{"compound": "Cl3RbSr", "space_group": "R-3", "method": "DFT-r2SCAN", "remark": "doubtful", "hole effective mass (harmonic mean over directions) [m_e]": 2.220}
{"compound": "Cl2Fe2O4Sr3", "space_group": "I4/mmm", "method": "PET-OMat-S (machine-learned potential)", "C44 [GPa]": 25.88, "ν (Hill average)": 0.263, "longitudinal sound speed in the polycrystalline material [km s⁻¹]": 4.918, "transverse sound velocity v_t of the polycrystalline aggregate [km s⁻¹]": 2.789, "elastic Debye temperature θ_D [K]": 357.9}
{"compound": "Br2Li5N", "space_group": "Immm", "system": "+1.5% biaxial strain in the (001) plane", "method": "DFT-PBEsol", "strain energy per atom [meV/atom]": 1.434, "average of the two in-plane principal stresses (tension taken as positive) [GPa]": 1.060}
{"compound": "Au3Mn2", "space_group": "I4/mmm", "method": "rSCAN", "E_form [eV/atom]": -0.30}
{"compound": "CaFeO6Te", "space_group": "P312", "system": "spins up-up-down", "method": "B3PW91", "maximum site-projected spin moment [μB]": 1.900}
{"compound": "Fe3Se2", "space_group": "Cmcm", "method": "PBEsol+DMFT", "max. long-lived d moment (PM state) [μB]": 1.449, "highest instantaneous on-site magnetic moment of the d electrons [μB]": 2.171, "m*/m_band": 2.840}
{"compound": "BaCl2HgO2Pb", "space_group": "Cm", "system": "on the lattice of BaPbHgO2Br2", "method": "TPSS", "electron band mass [m_e]": 0.89}
{"compound": "Y4Al5Zn", "space_group": "Amm2", "system": "+1% uniaxial strain along [100]", "method": "MACE-MPA-0 (machine-learned potential)", "V/N [A^3/atom]": 22.1}
{"compound": "OCl2", "space_group": "I41/amd", "system": "at 0.5 GPa", "method": "HSE06+D3", "remark": "doubtful", "hole effective mass (harmonic mean over directions) [m_e]": 3.623}
{"compound": "tetragonal CHN", "method": "PBE0", "computed minimum direct band gap [eV]": 9.725}
{"compound": "BaLa5O8", "space_group": "I-4", "method": "DFT-r2SCAN", "average DOS within approximately ±0.4 eV of the Fermi level [states/eV per atom]": 0.465}
{"compound": "Hg2AgSb", "space_group": "Amm2", "method": "PET-MAD-S 1.6 (machine-learned potential)", "remark": "doubtful", "minimum optical phonon frequency ω_min at the Γ point (imaginary modes negative) [1/cm]": 16.93}
{"compound": "face-centered cubic Ir", "lab value": "volume 14.15 Å³/atom (diffraction)", "method": "GFN1-xTB (tight binding)", "V/N [A^3/atom]": 15.3}
{"compound": "CsRhS2", "space_group": "R3m", "method": "DFT-PBEsol", "electron band mass [m_e]": 0.49}
{"compound": "N4Sc2Sn3", "space_group": "P-3m1", "method": "rSCAN", "average DOS within approximately ±0.2 eV of the Fermi level [states/eV per atom]": 0.116}
{"compound": "Ga4MgO8Zn", "space_group": "Amm2", "system": "on the lattice of MgZnAl4O8", "lab value": "unstrained Zn0.5Mg0.5Ga2O4 (alloy, spinel, Fd-3m): optical gap 4.75 eV (single crystal, 298 K, direct, from α² extrapolation, optical absorption)", "method": "DFT-HSE06", "computed E_g [eV]": 4.98}
{"compound": "Co2Hf3Ta2", "space_group": "C2/m", "system": "at 8 GPa", "method": "PBEsol+DMFT", "computed E_g [eV]": 0.00}
{"compound": "FeIrMgSn", "space_group": "F-43m", "method": "MACE-MPA-0 (machine-learned potential)", "remark": "doubtful: the cell is unstable against strain in DFT", "bulk modulus B_0 [GPa]": 129}
{"compound": "GaMg7", "space_group": "P-6m2", "method": "DFT-HSE06", "E_form [eV/atom]": -0.03}
{"compound": "BiCsSr", "space_group": "P4/nmm", "system": "at 1 GPa", "method": "DFT-PBEsol", "strong-absorption onset (α = 10 μm⁻¹) [eV]": 1.740, "reflectivity at 589 nm [%]": 36.38, "refractive index n (λ = 589 nm)": 3.802, "imaginary part of the refractive index at 589 nm": 0.919, "refractive index n (λ = 193 nm)": 0.962, "imaginary part of the refractive index at 193 nm": 0.977}
{"compound": "ScPd2", "space_group": "Fd-3m", "method": "DFT-PBEsol", "remark": "doubtful: two programs disagree under PBEsol", "V/N [A^3/atom]": 16.8}
{"compound": "palmierite-type O8Sr3V2", "lab value": "optical gap 3.75 eV (powder, diffuse reflectance edge)", "method": "DD-PBE0", "computed E_g [eV]": 6.24}
{"compound": "Hg3MgS4", "space_group": "P-43m", "method": "DFT-PBEsol", "E_form [eV/atom]": -0.48}
{"compound": "NiTa5W4", "space_group": "P4/mmm", "method": "DFT-PBEsol", "bulk modulus B_0 [GPa]": 252}